Computed values

## Sc2InS in R-3m, In and Sc on each other's sites, charge: 0
r2SCAN meta-GGA results
energy to exchange two nearby atoms: 3.45 eV

## niobium(IV) oxide in I4₁/a
r2SCAN with HSE06 band edges results
n type limit below conduction band: -0.56 eV

## aluminium nitride in F-43m, C atom occupying a N lattice site (C_N), in the growth limit that most favours this defect
r2SCAN with HSE06 band edges results
formation energy with Fermi level in mid gap: 2.06 eV

## beta-calcium tetraborate(100) surface, terminated by a half-occupied layer of CaO over B, from the bulk band edges
HSE06 hybrid DFT results
electron affinity: -2.2 eV

## BaAg₂GeSeS₃(10-1) surface in P1, terminated by a half-occupied layer of Ba over S, from the bulk band edges
r2SCAN+rVV10 results
ionization potential: 3.0 eV

## BaAl₂(P₂O₇)₂ in P-1, N atom occupying an O lattice site (N_O), Wyckoff position 2i (0.32, 0.37, 0.24)
HSE06 hybrid DFT results
transition level above valence band (+3/+2): 0.06 eV
transition level below conduction band (+3/+2): 7.41 eV
transition level above valence band (+2/+1): 0.48 eV
transition level below conduction band (+2/+1): 7.00 eV
transition level above valence band (+1/0): 1.03 eV
transition level below conduction band (+1/0): 6.44 eV

## Sr13Si14O in C2/m, (010) surface, ending in Sr13Si14O over Sr13Si14O
r2SCAN meta-GGA results
tensile surface stress averaged over directions: 0.5 N/m

## monoclinic hafnium dioxide, Al–Ta defect pair (Al_Hf–Ta_Hf)
HSE06 hybrid DFT results
remark: the host may rearrange around Al_Hf–Ta_Hf(+2)
net spin moment (charge +2): 2 μB

## Ba3VAsO8 in R-3m, random alloy
r2SCAN meta-GGA results
volume: 16 Å³ per atom

## Ta₃VO₈ in Cm
r2SCAN meta-GGA results
states at Fermi level with spin-orbit coupling: 0.08 per eV per atom
cohesive energy with spin-orbit coupling: 7.01 eV/atom

## cubic strontium tin oxide(110) surface in Pm-3m, terminated by a half-occupied layer of O over SrSnO, from the bulk band edges
r2SCAN meta-GGA results
ionization potential: 6.5 eV
experiment: SrSnO3 (Pnma): ionisation energy = 8.024 eV (film, 11 nm, in situ UPS)

## HgSeCl in P-1
HSE06 hybrid DFT results
calculated layer band gap: 2.03 eV

## α-germanium, C-vacancy complex (C_Ge–V_Ge)
HSE06 hybrid DFT results
net spin moment (charge -2): 2 μB
net spin moment (charge -3): 1 μB

## cubic barium titanium oxide(100) surface in Pm-3m, terminated by BaO over TiO₂ and, on the other side, terminated by TiO₂ over BaO
r2SCAN meta-GGA results
mean surface energy: 1.13 J/m²
filled surface states above valence top: 1.25 eV
empty surface states below conduction bottom: 0.24 eV
mean tensile surface stress averaged over directions: 2.4 N/m

## Sr₆Sc₂Al₄O₁₅(100) surface in C2, terminated by O over O and Al and, on the other side, terminated by O over O and SrScO
r2SCAN meta-GGA results
mean surface energy: 1.31 J/m²
filled surface states above valence top: 0.97 eV
empty surface states below conduction bottom: 0.42 eV
mean tensile surface stress averaged over directions: 0.6 N/m

## CrNiP in Pnma, isolated Sb solute atom
r2SCAN meta-GGA results
remark: it replaces P
heat of solution at saturation: 1.15 eV
change of volume: 13.0 Å³ per solute atom